Computed values

CdTe (cadmium telluride)
functional: r²SCAN+rVV10
bulk modulus: 42 GPa
lab value: bulk modulus = 42.4 GPa

MgGa2SnO6 (space group R3)
functional: HSE06
computed least direct gap: 4.59 eV
density: 6.07 g/cm³
energy above competing phases: 65 meV/atom

Mg3InB2 (magnesium indium boride) (space group P3m1)
functional: r2SCAN
net moment: 0.00 μB/atom

K2SiS4 (space group C2/m)
functional: HSE06
computed least direct gap: 3.55 eV

pyroxmangite (manganese metasilicate) (space group P-1)
functional: Meep, on r²SCAN+U with the gap of HSE06
wire-grid extinction ratio at 193 nm: 3.1 dB
wire-grid transmittance at 193 nm: 79 %

ordered Sc0.125Al0.875N (space group Cm)
functional: r2SCAN
energy of formation: -1.61 eV/atom

PbPtSe3 (lead platinum selenide) (space group R-3)
functional: r²SCAN's bands fitted to HSE06's (with spin-orbit coupling)
band gap of the bands used, in HSE06 with spin-orbit coupling: 0.59 eV

ordered Ba0.75Ca0.25CeP2 (space group R-3m)
functional: r2SCAN
bulk modulus: 63 GPa

CuBe2AlTe4 (space group I-4), temperature: 300
functional: r²SCAN+rVV10
lattice thermal conductivity along c at 300 K by the Boltzmann equation in r2SCAN: 18.05 W/(m K)

CuLiK3SiAs3 (space group P-6)
functional: r²SCAN with independent particles and HSE06's gap, where absorption reaches 1 per μm
remark: 0.90 eV above the gap
photon energy at which absorption reaches 1 per μm: 1.60 eV

Zr6Al5C9 (zirconium aluminum carbide) (space group P6_3/mmc)
functional: r²SCAN+rVV10
density: 5.36 g/cm³
energy above competing phases: 32 meV/atom
cohesive energy: 6.91 eV/atom
states at Fermi level: 0.12 per eV per atom

CaF2 (space group Fm-3m)
functional: HSE06
computed band gap: 9.45 eV
lab value: band gap = 11.8 eV

half-Heusler HfNiSn (space group F-43m), (210) surface, no spin
functional: r2SCAN
surface energy: 2.20 J/m2

AgCuAl2Te4 (silver copper aluminum telluride) (space group I-4)
functional: r²SCAN+rVV10
energy of formation: -0.39 eV/atom

CuCrO2 (cuprous chromite) (space group P6_3/mmc)
functional: r²SCAN+U
computed band gap: 2.50 eV
lab value: CuCrO2 (R-3m): band gap = 3.2 eV

Ta9RhSb2 (tantalum rhodium antimonide) (space group P-3c1)
functional: r²SCAN+rVV10
net moment: 0.00 μB/atom